Q: What does PET-MAD-S 1.6+D3(BJ) (machine-learned potential) give for LaOBr (P4/nmm, #129)?
A: The lattice thermal conductivity at 300 K, averaged over x, y and z is 5.900 W m⁻¹ K⁻¹, the κ_lat ⊥ c at 300 K is 7.700 W m⁻¹ K⁻¹, the c-axis lattice thermal conductivity at 300 K is 2.300 W m⁻¹ K⁻¹ and the Tr(κL)/3 at 300 K with zero isotopic mass variance is 5.950 W m⁻¹ K⁻¹.

Q: What does PET-MAD-S 1.6+D3(BJ) (machine-learned potential) give for ordered Si0.5Sn0.5 (P63mc, #186) (under an applied pressure of 2 GPa)?
A: The lattice thermal conductivity at 300 K, averaged over x, y and z is 49.86 W m⁻¹ K⁻¹, the κ_lat ⊥ c at 300 K is 48.79 W m⁻¹ K⁻¹, the c-axis lattice thermal conductivity at 300 K is 52.01 W m⁻¹ K⁻¹ and the Tr(κL)/3 at 300 K with zero isotopic mass variance is 57.72 W m⁻¹ K⁻¹.

Task: estimate the PET-OMat-S (machine-learned potential) result for rutile SnO2 (under an applied pressure of 5 GPa).
Answer: lattice thermal conductivity at 300 K, averaged over x, y and z 37.93 W m⁻¹ K⁻¹, κ_lat ⊥ c at 300 K 32.00 W m⁻¹ K⁻¹, c-axis lattice thermal conductivity at 300 K 49.79 W m⁻¹ K⁻¹ and Tr(κL)/3 at 300 K with zero isotopic mass variance 39.98 W m⁻¹ K⁻¹
Experimentally, SnO2 (P42/mnm) at ambient pressure has a thermal conductivity of 0.311 W/(cm K) (ceramic, 315 K, 98 wt% SnO2, bulk density 6.5 g/cm3) and a thermal conductivity of 98 W/(m K) (along c, 300 K). Experimentally, SnO2 (rutile, P42/mnm) at ambient pressure has a thermal conductivity of 55 W/(m K) (in the basal plane).

Task: estimate the PET-OMAD-S (machine-learned potential) result for Zn2SeTe (R3m).
Answer: lattice thermal conductivity at 300 K, averaged over x, y and z 11.64 W m⁻¹ K⁻¹, κ_lat ⊥ c at 300 K 11.98 W m⁻¹ K⁻¹, c-axis lattice thermal conductivity at 300 K 10.96 W m⁻¹ K⁻¹ and Tr(κL)/3 at 300 K with zero isotopic mass variance 12.09 W m⁻¹ K⁻¹

Q: What does PBEsol give for ordered Cd0.5Hg0.5S (I-42d, #122) (remark: doubtful: two programs disagree under PBEsol)?
A: The lattice thermal conductivity at 300 K, averaged over x, y and z is 1.636 W m⁻¹ K⁻¹, the κ_lat ⊥ c at 300 K is 1.601 W m⁻¹ K⁻¹ and the Tr(κL)/3 at 300 K with zero isotopic mass variance is 1.648 W m⁻¹ K⁻¹.

Q: What does r2SCAN give for Ta2O5 (Pmmn) (+2% uniaxial strain along [001]) (remark: doubtful: two programs disagree under PBEsol)?
A: The lattice thermal conductivity at 300 K, averaged over x, y and z is 13.34 W m⁻¹ K⁻¹ and the Tr(κL)/3 at 300 K with zero isotopic mass variance is 13.35 W m⁻¹ K⁻¹.
When Ta2O5 (phase not stated) is measured, the thermal conductivity is 0.2 W/(m K) (thin film coating, photothermal displacement).

Q: What does PET-OMAD-S+D3(BJ) (machine-learned potential) give for 4H-SnS2 (P63mc) (at 4 GPa)?
A: The lattice thermal conductivity at 300 K, averaged over x, y and z is 12.42 W m⁻¹ K⁻¹, the κ_lat ⊥ c at 300 K is 15.92 W m⁻¹ K⁻¹, the c-axis lattice thermal conductivity at 300 K is 5.413 W m⁻¹ K⁻¹ and the Tr(κL)/3 at 300 K with zero isotopic mass variance is 12.96 W m⁻¹ K⁻¹.
Experimentally, SnS2 (P-3m1) has a thermal conductivity of 3.45 W/(m K) (nanostructure, 16 nm, in the basal plane, 295 K, microfabricated thermoelectric measurement platform).

Task: estimate the r2SCAN result for ordered Mg0.25Hg0.5Zn0.25S (R3m, #160) (remark: doubtful).
Answer: lattice thermal conductivity at 300 K, averaged over x, y and z 2.148 W m⁻¹ K⁻¹, c-axis lattice thermal conductivity at 300 K 0.995 W m⁻¹ K⁻¹ and Tr(κL)/3 at 300 K with zero isotopic mass variance 2.186 W m⁻¹ K⁻¹